DFT results

cubic MnPd3Be (Pm-3m, cubic) by r²SCAN => crystal density 8.68 g/cm^3, energy relative to competing phases 290 meV atom⁻¹, cohesive energy (E_coh) 4.10 eV atom⁻¹, DOS at E_F 0.06 per eV per atom
Na2CdS2 (C2/m) by HSE06 => theoretical band gap E_g 2.96 eV
cubic Cs2Mo6O19 (Fm-3m, cubic) by r2SCAN+U => total magnetic moment per atom 0.00 μB per atom
rhombohedral Hg3Te2I2 (R32, rhombohedral) by an optimally tuned hybrid (PBE-based, with a spin-orbit correction) => theoretical difference between the minimum direct gap and the fundamental gap with the optimally tuned hybrid functional 0.00 eV
orthorhombic BiFeO3 (Pmc21, orthorhombic) by r2SCAN+U => bulk modulus B 102 GPa [measured: BiFeO3 (R3c): bulk modulus 100 GPa (powder, synchrotron XRD in a diamond anvil cell at room temperature)]
orthorhombic Ba2NdFeO5 (Ima2, orthorhombic) by r2SCAN+U => crystal density 6.36 g/cm^3, energy relative to competing phases 12 meV atom⁻¹
thortveitite-type Mg2As2O7 by r²SCAN => crystal density 3.97 g/cm^3, energy relative to competing phases -3 meV atom⁻¹, cohesive energy (E_coh) 4.69 eV atom⁻¹ [measured: density 3.982 g/cm³ (thortveitite type, directly measured density)]
orthorhombic W2CoNiSi2 (Ama2, orthorhombic) by r²SCAN => theoretical band gap E_g 0.00 eV
Mn3TiO6 (P1) by r2SCAN+U => V/N 11.0 A^3/atom
Co2(AsO4)Cl (I41/amd) by r2SCAN+U => maximum local magnetic moment 2.59 Bohr magnetons, saturation magnetisation μ_0M_s 0.00 T, magnetic energy difference ΔE = E_other − E_FM (lowest-energy other order) -20 meV per magnetic atom
wolframite-type ZnWO4 by r²SCAN => theoretical band gap E_g 3.29 eV
tetragonal LiTiBO4 (I-4, tetragonal) by r²SCAN => V/N 10.7 A^3/atom